Simulation summary

compound, symmetry, case, theory, remark, result, experiment
BaSrMg₂SeS₃, No. 25, -, DFT-r2SCAN, -, mean electronic relative permittivity 4.673; long-wavelength refractive index (mean over directions) 2.162, -
NbAl, P63/mmc, -, DFT-PBEsol, without LO-TO splitting, highest zone-center phonon frequency 344 cm-1, -
ZrAu₅Sb, No. 123, -, DFT-HSE06, -, bulk modulus 106 GPa, -
Ta2NiAl3, P63/mmc, -, DFT-PBEsol, -, elastic constant C33 364.4 GPa; elastic constant C44 122.6 GPa; Poisson's ratio (Hill average) 0.218; longitudinal speed of sound in a polycrystal 6.011 km/s; transverse speed of sound in a polycrystal 3.612 km/s; elastic Debye temperature 488.3 K, -
Cs₂NaGaH₆, No. 225, -, DFT-PBEsol, -, formation energy -0.2 eV/atom, -
AlBiO₃, No. 12, biaxially strained by +1% in the (001) plane, r²SCAN+D4, -, "energy relative to the unstrained cell 1.261 meV/atom; mean in-plane stress, positive in tension 1.694 GPa", -
ZnAl₂Te₄, No. 82, -, DFT (LDA), -, volume 29 Å³/atom, -
ScNi₄Au, No. 216, -, DFT-HSE06, -, density of states within about 0.2 eV of the Fermi level 0.442 states/eV per atom, -
PdNiGaAl, No. 99, -, SevenNet-l3i5 (machine-learned potential), doubtful: it relaxed to a cell whose proportions differ from the given one's by over 8%, shear modulus (Hill average) 27.42 GPa; Young's modulus (Hill average) 77.24 GPa; elastic constant C11 165.3 GPa; elastic constant C12 116.9 GPa; elastic constant C13 135.9 GPa; elastic constant C33 165.0 GPa, -
CdHg₄Zn₃Te₈, No. 160, -, DFT-PBEsol, -, elastic constant C44 14.71 GPa; Poisson's ratio (Hill average) 0.334; longitudinal speed of sound in a polycrystal 3.084 km/s; transverse speed of sound in a polycrystal 1.538 km/s; elastic Debye temperature 161.9 K, -
V₄WC₄, No. 87, -, DFT-r2SCAN, -, formation energy -0.5 eV/atom, -
Co₄Al₃Ge, No. 123, "-3% biaxial strain in (001), no Poisson relaxation", PBEsol+SOC, -, computed band gap 0.0 eV, -
ZnAs, No. 2, -, DFT (LDA), -, computed band gap 0.0 eV, ZnAs (Pbca): band gap = 0.9 eV (diffuse reflectance)
CaB₂SnO₆, No. 167, -, DFT-HSE06, -, lowest optical phonon at the zone centre (negative if imaginary) 60.96 cm⁻¹, -
NaBr, No. 136, -, DFT-r2SCAN, -, volume 36 Å³/atom, NaBr (Fm-3m): volume = 26.64 Å³/atom (diffraction)
BeCd₃Se₂Te₂, No. 25, at the lattice parameters of BeHg₃Se₂Te₂, r²SCAN+rVV10, -, computed smallest direct gap 1.087 eV, -